Computed values

PBE+U run on Ca7CoPt2O12 in C2 finished: lattice constant a = 9.217 Å, lattice constant b = 9.316 Å, lattice constant c = 6.570 Å, β of the conventional cell = 91.40 °
PBE+D3(BJ) run on AlBN₂ in P3m1, no. 156 finished: lattice constant a = 2.736 Å, lattice constant c = 22.07 Å, density = 3.055 g/cm³, mean distance to the nearest neighbour = 1.659 Å
PBEsol run on Y2InGaO6 in P-6m2 finished: lattice constant a = 3.590 Å, lattice constant c = 11.81 Å, density = 5.776 g/cm³, mean distance to the nearest neighbour = 2.059 Å
PBE+U run on V₂Al₂In₂O₉ in Pbam, no. 55 finished: lattice constant a = 7.696 Å, lattice constant b = 7.729 Å, lattice constant c = 6.122 Å
PBEsol run on Tl₂HI in P4/mmm, no. 123, at 1 GPa finished: lattice constant a = 3.718 Å, lattice constant c = 7.555 Å, density = 8.533 g/cm³, mean distance to the nearest neighbour = 3.153 Å, mean distance from the Tl site to its 9 nearest neighbours = 3.234 Å
PBE run on Zn₂CdMgO₄ in Pm, no. 6 finished: lattice constant a = 5.427 Å, lattice constant b = 3.362 Å, lattice constant c = 5.880 Å, density = 5.131 g/cm³, mean distance to the nearest neighbour = 2.019 Å, β of the conventional cell = 90.22 °
PBE run on MgSrF₄ in Cmc2₁, no. 36, +2% biaxial strain in the (001) plane finished: lattice constant a = 4.053 Å, lattice constant b = 15.03 Å, lattice constant c = 5.590 Å, density = 3.665 g/cm³, mean distance to the nearest neighbour = 2.084 Å, shortest distance from Sr to its first shell of neighbours = 2.494 Å; vs experiment: unstrained MgSrF4 (Cmcm): density 3.9 g/cm³ (X-ray density, X-ray powder diffraction)
PBE run on Ga6AlN7 in C2/m, +0.5% biaxial strain in the (100) plane finished: lattice constant a = 9.454 Å, lattice constant b = 4.261 Å, lattice constant c = 6.743 Å, density = 6.716 g/cm³, mean distance to the nearest neighbour = 2.096 Å, shortest distance from Ga to its first shell of neighbours = 2.104 Å
r2SCAN run on Pt₂VSi₃ in Pmc2₁, no. 26, +2% biaxial strain in the (001) plane finished: lattice constant a = 3.544 Å, lattice constant b = 9.278 Å, lattice constant c = 5.362 Å, density = 9.896 g/cm³, mean distance to the nearest neighbour = 2.444 Å, shortest distance from Si to its first shell of neighbours = 2.387 Å
r2SCAN+D3(BJ) run on WMo3S8 in Pmm2, -1% biaxial strain in the (010) plane finished: lattice constant a = 3.138 Å, lattice constant b = 12.38 Å, lattice constant c = 5.434 Å, density = 5.727 g/cm³, mean distance to the nearest neighbour = 2.393 Å, shortest distance from W to its first shell of neighbours = 2.391 Å
PBEsol run on ZrPI, 2D sheet finished: lattice constant a = 3.839 Å, mean distance to the nearest neighbour = 2.687 Å, height between the outermost atoms = 3.253 Å, shortest distance from P to its first shell of neighbours = 2.517 Å, longest distance from P to its first shell of neighbours = 2.517 Å
r2SCAN+D3(BJ) run on Mo₃WS₆Se₂ in Cm, no. 8, +4.5% biaxial strain in the (100) plane finished: lattice constant a = 25.29 Å, lattice constant b = 3.345 Å, lattice constant c = 5.790 Å, density = 5.714 g/cm³, mean distance to the nearest neighbour = 2.454 Å, shortest distance from W to its first shell of neighbours = 2.431 Å
r2SCAN run on AgCrS2 in R3m, -2% uniaxial strain along [0001] finished: lattice constant a = 3.553 Å, lattice constant c = 19.95 Å, density = 5.115 g/cm³, mean distance to the nearest neighbour = 2.400 Å, shortest distance from Cr to its first shell of neighbours = 2.387 Å, longest distance from Cr to its first shell of neighbours = 2.446 Å; vs experiment: unstrained AgCrS2 (trigonal layered R3m): a = 3.499, c = 20.549 Å (ceramic, 300 K, powder XRD)
PBE+U run on CoMn₄Li₃O₈ in C2/m, no. 12 finished: lattice constant a = 10.30 Å, lattice constant b = 6.115 Å, lattice constant c = 6.141 Å, β of the conventional cell = 126.5 °
PBEsol run on AlInS₃ in R3c, no. 161, -2% biaxial strain in the (0001) plane finished: lattice constant a = 6.176 Å, lattice constant c = 17.07 Å, density = 4.206 g/cm³, mean distance to the nearest neighbour = 2.398 Å, shortest distance from S to its first shell of neighbours = 2.372 Å, longest distance from S to its first shell of neighbours = 2.668 Å
PBEsol run on Sn₂Os₂Ho in I4/mmm, no. 139, at 1 GPa finished: lattice constant a = 4.384 Å, lattice constant c = 10.88 Å, density = 12.43 g/cm³, mean distance to the nearest neighbour = 2.740 Å, shortest distance from Sn to its first shell of neighbours = 2.578 Å, longest distance from Sn to its first shell of neighbours = 2.728 Å
rev-vdW-DF2 run on SrPbAsI in R3m finished: lattice constant a = 4.425 Å, lattice constant c = 24.49 Å, density = 5.957 g/cm³, mean distance to the nearest neighbour = 3.075 Å
rev-vdW-DF2 run on WMoSeSTe2 in P3m1, +0.8% uniaxial strain along [11-20] finished: lattice constant a = 3.385 Å, lattice constant c = 13.29 Å, density = 8.092 g/cm³, mean distance to the nearest neighbour = 2.572 Å, shortest distance from Mo to its first shell of neighbours = 2.440 Å, longest distance from Mo to its first shell of neighbours = 2.730 Å
PBE run on NiCuAl2 in P4/mmm, -3% biaxial strain in the (110) plane finished: lattice constant a = 2.901 Å, lattice constant c = 5.796 Å, density = 6.007 g/cm³, mean distance to the nearest neighbour = 2.451 Å, shortest distance from Cu to its first shell of neighbours = 2.505 Å, longest distance from Cu to its first shell of neighbours = 2.901 Å
PBEsol run on GaIn₂As₃ in Cm, no. 8 finished: lattice constant a = 21.83 Å, lattice constant b = 4.203 Å, lattice constant c = 7.295 Å, density = 5.512 g/cm³, mean distance to the nearest neighbour = 2.532 Å, β of the conventional cell = 109.4 °
PBE+U run on MnCd₂B₂O₆ in P1̄, no. 2 finished: lattice constant a = 6.084 Å, lattice constant b = 6.199 Å, lattice constant c = 7.502 Å
PBEsol run on Ta2Nb2AsP3 in C2, -1% uniaxial strain along [010] finished: lattice constant a = 4.747 Å, lattice constant b = 11.25 Å, lattice constant c = 4.747 Å, density = 9.376 g/cm³, mean distance to the nearest neighbour = 2.519 Å, shortest distance from P to its first shell of neighbours = 2.500 Å
PBEsol run on Al₂In in I4/mmm, no. 139, at 4 GPa finished: lattice constant a = 2.982 Å, lattice constant c = 12.36 Å, density = 5.102 g/cm³, mean distance to the nearest neighbour = 2.837 Å, shortest distance from In to its first shell of neighbours = 2.982 Å, longest distance from In to its first shell of neighbours = 3.043 Å
PBEsol run on ScCrH2 in Pmmm, +2% uniaxial strain along [001] finished: lattice constant a = 2.963 Å, lattice constant b = 3.151 Å, lattice constant c = 4.317 Å, density = 4.078 g/cm³, mean distance to the nearest neighbour = 1.816 Å, shortest distance from H to its first shell of neighbours = 1.759 Å